1. Zr3Rh4Ni [P4/mmm]: MS1 (remark: doubtful: it includes the strain energy of another functional's geometry) formation energy from the elements -0.6 eV/atom
2. Ti3Au5 [P4/mmm], shear strain of +2.25% between the [001] and [100] directions: DFT-PBEsol (remark: doubtful: the run may have ended in a false, metastable or unconverged electronic or spin state) mean density of states in a window of roughly ±0.2 eV centred on E_F 0.925 states/eV per atom, largest local spin magnetic moment μ_spin 0.003 μB
3. MgCd2ZnTe4 [R3m], under biaxial strain of -2.25% in the (0001) plane, other dimensions fixed: DFT-HSE06 theoretical energy band gap 1.8 eV
4. CoAu3Ni3 [Imm2]: PET-OMat-S (machine-learned potential) lowest zone-center optical phonon frequency (negative if imaginary) 54.05 cm^-1
5. C22H12S4 [P-1], at p = 3 GPa: r²SCAN+D3(BJ) (remark: doubtful: the cell isn't fully relaxed) volume 9 A^3/atom [expt.: C22H12S4 (P-1) at ambient pressure: volume = 10.92 Å³/atom (93 K, diffraction)]
6. B5PAs2Sb2 [Imm2]: DFT-r2SCAN average electron effective mass 0.38 m₀
7. Sc3Cu4 [I4/mmm], biaxial ε_∥ = -1.6%, (001) plane: HISS theoretical energy band gap 0.0 eV
8. FeCo4In5 [P4/mmm]: SevenNet-l3i5 (machine-learned potential) formation energy from the elements 0.2 eV/atom
9. MnPtSn [F-43m], at the lattice parameters of UPtSn: DFT-HSE06 mean density of states in a window of roughly ±0.2 eV centred on E_F 0.484 states/eV per atom, spin polarisation in the vicinity of the Fermi level -15.18 %, largest local spin magnetic moment μ_spin 4.588 μB [expt.: unstrained MnPtSn (cubic half-Heusler, F-43m): ordered moment = 3.52 μB (for Mn, 2 K, powder neutron diffraction)]
10. Re2Ir3Zn [P4/mmm]: DFT-PBEsol theoretical energy band gap 0.0 eV
11. Ti5MoFe6 [Immm], +1.2% uniaxial strain along [100]: SevenNet-0 (machine-learned potential) (remark: doubtful: it relaxed to a cell whose proportions differ from the given one's by over 8%) strain energy per atom 0.587 meV atom⁻¹, uniaxial stress (+ tensile, − compressive) 1.312 GPa
12. Sc3HfCo4 [Pmmm], antiferromagnetic order between adjacent (010) planes: DFT-PBEsol theoretical energy band gap 0.0 eV
13. VPd5Si [P4/mmm]: DFT-r2SCAN polycrystalline shear wave velocity 2.803 km s⁻¹, Debye temperature from elastic wave velocities 379.9 K
14. CuO2F [C2221]: DFT-r2SCAN mean density of states in a window of roughly ±0.2 eV centred on E_F 0.148 states/eV per atom
15. Ag2MgCl2Br2 [Cmmm]: DFT-PBEsol bulk modulus 36 GPa
16. Nb11Ru [Immm], ε_[010] = -1.5%, uniaxial: DFT-PBEsol theoretical energy band gap 0.0 eV
17. tetragonal dimolybdenum boride [I4/mcm], biaxial ε_∥ = -3%, (100) plane: DFT-PBEsol strain energy per atom 38.68 meV atom⁻¹, mean in-plane normal stress in the tension-positive convention -17.73 GPa
18. SiSe2 (silicon(IV) selenide) [P-3m1]: PET-MAD-S 1.6+D3(BJ) (machine-learned potential) bulk modulus 40 GPa
19. Ba2Al7Sn [P-4m2]: DFT-PBEsol mean density of states in a window of roughly ±0.2 eV centred on E_F 0.275 states/eV per atom
20. monoclinic magnesium wolframate, biaxial ε_∥ = -0.5%, (001) plane: DFT (LDA) (remark: doubtful) m_h* (harmonic average over directions) 3.962 m₀
21. GaCl3 (gallium chloride) [P-1], at p = 2 GPa: r²SCAN+D3(BJ) theoretical energy band gap 4.1 eV
22. Al8N4AsP3 [Cm], uniaxial ε_[010] = +2.25%, ε_⊥ = 0: DFT-PBEsol strain energy per atom 4.498 meV atom⁻¹, uniaxial stress (+ tensile, − compressive) 4.450 GPa
23. SrCuMnGe2 [C2]: DFT-PBEsol (remark: not the ground state) mean density of states in a window of roughly ±0.4 eV centred on E_F 0.578 states/eV per atom, spin polarisation in the vicinity of the Fermi level -11.82 %, largest local spin magnetic moment μ_spin 2.860 μB, energy relative to the I-4m2 ordering 11.14 meV atom⁻¹
24. WCu3 [P4/mmm]: DFT-r2SCAN formation energy from the elements 0.2 eV/atom
25. Mn2Cu9Sb [P4/mmm], at p = 1.5 GPa: DFT-PBEsol magnetic moment 0.7 μ_B/atom
26. Sc2AsSb [Imma]: MACE-MPA-0 (machine-learned potential) bulk modulus 72 GPa
27. CoNiCu3 [Imm2], at p = 20 GPa: DFT (LDA) magnetic moment 0.3 μ_B/atom
28. Sr2ZnO3 [P-3m1]: DFT-PBEsol volume 14 A^3/atom
29. Fe6CGe2 [P-62m]: DFT-PBEsol bulk modulus 220 GPa
30. Sc2TaVO8 [Amm2]: DFT-PBEsol (remark: doubtful) average electron effective mass 1.46 m₀
31. NiAg8 [I4/mmm]: EAM (force field) lowest zone-center optical phonon frequency (negative if imaginary) 85.36 cm^-1
32. Fe3Pd3Pt2Ni2 [Pm], shear strain of +1.8% between the [100] and [010] directions: DFT-PBEsol magnetic moment 1.2 μ_B/atom